{"compound": "Ni", "space_group": "Fm-3m", "method": "DFT (r2SCAN)", "calculated VBM–CBM gap [eV]": 0.00, "observed": "band gap 0 eV (a metal, no gap)"}
{"compound": "tetradymite (Bi2STe2)", "space_group": "R-3m, No. 166", "method": "rev-vdW-DF2", "mean atomic volume [Å^3/atom]": 31.6, "observed": "volume 32.48 Å³/atom (diffraction)"}